Calculated properties

Ni4SiGe3 [Pm, no. 6] (+2% biaxial strain in the (001) plane, other dimensions held) was studied in r²SCAN, where its density of states within about 0.2 eV of the Fermi level equals 0.294 states/eV per atom, its energy relative to the unstrained cell equals 11.16 meV/atom and its mean in-plane stress, positive in tension equals 6.726 GPa.
Pb2FeNbO6 [Pmm2] (on the lattice of Ba2FeNbO6) was studied in GGA-PBE, where its density of states within about 0.2 eV of the Fermi level equals 0.182 states/eV per atom, its spin polarisation near the Fermi level equals -52.84 % and its largest spin moment on one atom equals 3.609 μB. In the lab, unstrained PbFe0.5Nb0.5O3 (alloy, rhombohedral perovskite, R3) shows an ordered moment of 0.8 μB (polycrystal, for Fe, 77 K, neutron diffraction).
Cu2OS [R-3m, no. 166] was studied in GGA-PBE, where its density of states within about 0.2 eV of the Fermi level equals 0.533 states/eV per atom and its mean Fermi velocity equals 4.723 10⁵ m/s.
SnAlAu2 [P-6m2, no. 187] was studied in SCAN, where its density of states within about 0.2 eV of the Fermi level equals 0.262 states/eV per atom and its mean Fermi velocity equals 11.66 10⁵ m/s.
Within GGA-PBE, Au2ZrLi [Fm-3m, no. 225] (at 2 GPa) is found to have a density of states within about 0.2 eV of the Fermi level of 0.690 states/eV per atom and a mean Fermi velocity of 4.860 10⁵ m/s.
Within GGA-PBE, fcc Ni is found to have a density of states within about 0.2 eV of the Fermi level of 1.697 states/eV per atom, a mean Fermi velocity of 2.756 10⁵ m/s, a spin polarisation near the Fermi level of -79.50 %, a shear modulus (Hill average) of 93.60 GPa, a Young's modulus (Hill average) of 242.3 GPa and an elastic constant C11 of 273.5 GPa. Experimentally, it has a shear modulus of 80 GPa, a Young's modulus of 207 GPa (fcc, average) and a C11 of 250.8 GPa (10 MHz pulse-echo).
Co2RhRu [P3m1, no. 156] (+1.5% biaxial strain in the (0001) plane) was studied in DFT-LDA, where its density of states within about 0.2 eV of the Fermi level equals 1.066 states/eV per atom, its mean Fermi velocity equals 3.607 10⁵ m/s, its spin polarisation near the Fermi level equals -4.55 %, its largest spin moment on one atom equals 1.478 μB, its energy relative to the unstrained cell equals 9.012 meV/atom and its mean in-plane stress, positive in tension equals 8.090 GPa.
Within DFT-LDA, AlScAs2 [P4/mmm, no. 123] (remark: doubtful) is found to have a density of states within about 0.2 eV of the Fermi level of 0.212 states/eV per atom.
Ga3AlPBi3 [Cm, no. 8] was studied in r²SCAN, where its density of states within about 0.2 eV of the Fermi level equals 0.059 states/eV per atom.
Within DFT-LDA, AlIr3 [Pm-3m, no. 221] is found to have a density of states within about 0.2 eV of the Fermi level of 1.038 states/eV per atom and a mean Fermi velocity of 3.359 10⁵ m/s.
Within GGA-PBE, AlAu [R-3m, no. 166] is found to have a density of states within about 0.2 eV of the Fermi level of 0.358 states/eV per atom, a mean Fermi velocity of 11.16 10⁵ m/s and an energy relative to the P21/m structure of 104.5 meV/atom.
RuHfSr2O6 [I4/m, no. 87] (-1.2% uniaxial strain along [110]) was studied in revPBE, where its density of states within about 0.2 eV of the Fermi level equals 0.279 states/eV per atom, its spin polarisation near the Fermi level equals -99.06 % and its largest spin moment on one atom equals 1.343 μB.
Within r²SCAN, Nb3TaC4 [P-6m2, no. 187] (+2.4% biaxial strain in the (0001) plane) is found to have a density of states within about 0.2 eV of the Fermi level of 0.465 states/eV per atom.
TaHf2C3 [Immm] (on the lattice of TaTi2C3) was studied in GGA-PBE, where its density of states within about 0.2 eV of the Fermi level equals 0.212 states/eV per atom, its Drude plasma energy (mean over directions) equals 6.061 eV and its resistivity times mean free path, ρλ (mean over directions) equals 11.04 10⁻¹⁶ Ω m².
HfNb2N3 [P-3m1] was studied in GGA-PBEsol, where its density of states within about 0.2 eV of the Fermi level equals 0.403 states/eV per atom.
Within r²SCAN, ZrHf4N5 [I4/mmm, no. 139] (+2% biaxial strain in the (001) plane) is found to have a density of states within about 0.2 eV of the Fermi level of 0.313 states/eV per atom, an energy relative to the unstrained cell of 16.99 meV/atom and a mean in-plane stress, positive in tension of 11.55 GPa.
alpha-Sn [Fd-3m] was studied in GGA-PBEsol, where its density of states within about 0.2 eV of the Fermi level equals 0.062 states/eV per atom, its shear modulus (Hill average) equals 22.51 GPa, its Young's modulus (Hill average) equals 57.40 GPa, its elastic constant C11 equals 63.57 GPa, its elastic constant C12 equals 32.08 GPa and its elastic constant C44 equals 28.59 GPa. In experiments on it, the C11 is 69 GPa (cubic, single crystal), the C12 is 29 GPa (diamond) and the C44 is 36.2 GPa (gray tin, 300 K). In experiments on Sn (I41/amd), the shear modulus is 18.4 GPa (cast) and the Young's modulus is 55 GPa (polycrystal, rolled).
CuCo [R-3m, no. 166] (at 10 GPa) was studied in GGA-PBEsol, where its density of states within about 0.2 eV of the Fermi level equals 0.974 states/eV per atom, its mean Fermi velocity equals 3.421 10⁵ m/s, its spin polarisation near the Fermi level equals -63.65 %, its largest spin moment on one atom equals 1.488 μB and its enthalpy relative to the Cmmm structure equals -62.00 meV/atom.
Within GGA-PBEsol, FeRuV2 [P4/mmm, no. 123] (-1.6% biaxial strain in the (100) plane) is found to have a density of states within about 0.2 eV of the Fermi level of 1.240 states/eV per atom, a spin polarisation near the Fermi level of 42.19 %, a largest spin moment on one atom of 1.204 μB, an energy relative to the unstrained cell of 6.743 meV/atom and a mean in-plane stress, positive in tension of -5.317 GPa.
Bi5As3 [R3m, no. 160] (on the lattice of Sb5As3) was studied in r2SCAN+rVV10 (remark: doubtful), where its density of states within about 0.2 eV of the Fermi level equals 0.091 states/eV per atom.
Within GGA-PBEsol, Cu2NiCo [Pmmm, no. 47] is found to have a density of states within about 0.2 eV of the Fermi level of 1.198 states/eV per atom, a mean Fermi velocity of 2.432 10⁵ m/s, a spin polarisation near the Fermi level of -67.14 % and a largest spin moment on one atom of 1.618 μB.
Within AM05, PtNbTe4 [P2/m, no. 10] is found to have a density of states within about 0.2 eV of the Fermi level of 0.642 states/eV per atom.
FeNi [Pm-3m, no. 221] was studied in GGA-PBEsol, where its density of states within about 0.2 eV of the Fermi level equals 1.597 states/eV per atom, its mean Fermi velocity equals 2.603 10⁵ m/s, its spin polarisation near the Fermi level equals -79.15 %, its largest spin moment on one atom equals 2.725 μB and its energy relative to the P-6m2 structure equals 92.66 meV/atom. Experiment gives Fe0.5Ni0.5 (alloy, Fm-3m) an ordered moment of 2.54 μB (single crystal, for Fe, 300 K, disordered, neutron scattering).
Within r²SCAN, Sn2CGe [Pmn21, no. 31] (at 3 GPa) is found to have a density of states within about 0.2 eV of the Fermi level of 0.068 states/eV per atom.
Within optB88-vdW, HfCSi [Fdd2, no. 43] (at 1.5 GPa) is found to have a density of states within about 0.2 eV of the Fermi level of 0.212 states/eV per atom.
Hf5C2N3 [R-3m, no. 166] (+2.4% biaxial strain in the (0001) plane, other dimensions held) was studied in GGA-PBE, where its density of states within about 0.2 eV of the Fermi level equals 0.236 states/eV per atom, its energy relative to the unstrained cell equals 25.54 meV/atom and its mean in-plane stress, positive in tension equals 13.54 GPa.
AgNi [P4/mmm] (-1.2% uniaxial strain along [001]) was studied in LDA (VWN), where its density of states within about 0.2 eV of the Fermi level equals 1.496 states/eV per atom, its mean Fermi velocity equals 2.492 10⁵ m/s, its spin polarisation near the Fermi level equals -50.73 % and its largest spin moment on one atom equals 0.266 μB.
Si4C3Ge [P3m1, no. 156] was studied in rev-vdW-DF2, where its density of states within about 0.2 eV of the Fermi level equals 0.215 states/eV per atom.
Pb3Y [Pm-3m, no. 221] (on the lattice of CaPb3) was studied in GGA-PBEsol (remark: doubtful), where its density of states within about 0.2 eV of the Fermi level equals 0.554 states/eV per atom and its mean Fermi velocity equals 5.955 10⁵ m/s.
An atomically thin sheet of CuSnO2 was studied in PBE+D3(BJ) (remark: doubtful), where its density of states within about 0.2 eV of the Fermi level equals 0.237 states/eV per atom.
Co2AgAl2 [I4/mmm] was studied in GGA-PBE (remark: doubtful), where its density of states within about 0.2 eV of the Fermi level equals 0.751 states/eV per atom.
Within r²SCAN, Al2RhLi [Fm-3m, no. 225] (+2% biaxial strain in the (001) plane) is found to have a density of states within about 0.2 eV of the Fermi level of 0.357 states/eV per atom, a mean Fermi velocity of 8.428 10⁵ m/s, an energy relative to the unstrained cell of 4.062 meV/atom and a mean in-plane stress, positive in tension of 2.653 GPa.